| crystal | space group | measured | theory | remark | formation energy from the elements [eV per atom] |
|---|---|---|---|---|---|
| YCd4O(BO3)3 | No. 8 | - | HSEsol | - | -2.16 |
| dwornikite (NiSO4·H2O) | - | - | optB86b-vdW | - | -1.19 |
| β-K3AlF6 | I4/m | K3AlF6 (I41/a): formation enthalpy -3358.1 kJ/mol, or -3.4804 eV/atom | BLYP | - | -3.29 |
| C49 zirconium disilicide | - | formation enthalpy -159.4 kJ/mol (orthorhombic, 298 K) | PET-OMATPES (a learned potential that was trained on r²SCAN), at its own relaxed structure and not DFT's | - | -0.67 |
| ZrGeTe4 | Cmc21 | - | r²SCANh | - | -0.63 |
| tetragonal rubidium dihydrogen orthophosphate | - | formation enthalpy -1562.9 kJ/mol (298 K) | PBE | - | -1.82 |
| α-dibismuth trimolybdenum dodecaoxide | - | - | SCAN | - | -1.87 |
| Ruddlesden-Popper distrontium titanate | No. 139 | formation enthalpy -2288 kJ/mol, or -3.387 eV/atom (298 K, Kubaschewski's thermochemical tables) | r2SCAN | - | -3.35 |
| NiO | Fm-3m | formation enthalpy -57.5 kcal/mol, or -1.25 eV/atom (298 K) | RPBE | - | -0.52 |
| Ba2YGaTe5 (barium yttrium gallium telluride) | No. 36 | - | HSE06, corrected for spin-orbit coupling | - | -1.51 |
| zircon lutetium vanadate | - | - | RPBE | - | -2.84 |
| tellurobismuthite (dibismuth tritelluride) | - | formation enthalpy -0.1604 eV/atom (298 K) | revTPSS | - | -0.25 |
| β-sodium disulphide | No. 194 | formation enthalpy -398 kJ/mol (powder, 298.15 K, experimental value quoted from the National Bureau of Standards tables) | HSE06 | - | -0.92 |
| L12 FePd3 | No. 221 | formation enthalpy -63.99 kJ/mol (high-temperature direct synthesis calorimetry) | BLYP | - | -0.10 |
| Cr2GaC | P63/mmc | - | rev-vdW-DF2 | - | -0.17 |
| CdI2-type magnesium diiodide | - | formation enthalpy -86 kcal/mol (298 K) | optB88-vdW | - | -1.12 |
| Na2In2SiS6 | Cc | - | optB88-vdW | - | -0.92 |
| cubic Laves phase HoRh2 | - | - | PET-OMat (a learned potential that was trained on PBE), at its own relaxed structure and not DFT's | - | -0.75 |
| rutile ruthenia | - | formation enthalpy -72.8 kcal/mol (298 K) | revTPSS | - | -0.98 |
| nickelous sulfate | No. 63 | formation enthalpy -873 kJ/mol (powder, 298.15 K, calorimetry) | PBEsol | - | -1.18 |
| Rb3Ti3O(PO4)3(P2O7) | No. 29 | - | PBE+D3 | - | -2.56 |
| cubic perovskite thallium manganese trichloride | - | - | r²SCAN+U+rVV10, corrected for spin-orbit coupling | - | -1.43 |
| CaZn2N2 (calcium zinc nitride) | No. 164 | - | r²SCAN+D3 | - | -0.60 |
| rhombohedral perovskite cesium trichlorogermanate | - | - | BEEF-vdW | - | -1.53 |
| α-NbO2 | I41/a | formation enthalpy -794.24 kJ/mol | MACE-MPA-0 (a learned potential that was trained on PBE), at its own relaxed structure and not DFT's | - | -2.38 |
| iodine(I) chloride | No. 14 | formation enthalpy -8.44 kcal/mol, or -0.183 eV/atom (α, 298 K) | PBE | it relaxed far from the starting structure | -0.19 |
| D-type dierbium trisulfide | - | - | PBE | - | -2.08 |
| zircon dysprosium orthovanadate | - | - | PBEsol | - | -3.11 |
| lacunar spinel GaNb4S8 | - | - | r²SCAN+D4 | - | -1.22 |
| Li2MoO3(TeO3) | No. 14 | - | rVV10 | - | -1.97 |
| monoclinic tungstia | No. 14 | formation enthalpy -200.84 kcal/mol (298 K, yellow form) | optB86b-vdW | - | -2.28 |
| intermetallic YGa | No. 63 | formation enthalpy -140 kJ/mol (powder, high-temperature direct synthesis calorimetry) | revPBE+D3 | - | -0.71 |